C8H7BaNO5 (P-1): calculated and measured properties

### Volume
| source | value | notes |
|---|---|---|
| r²SCAN+rVV10 | 10.04 Å³/atom | calculated |
| lab | 10.49 Å³/atom | 295 K, diffraction |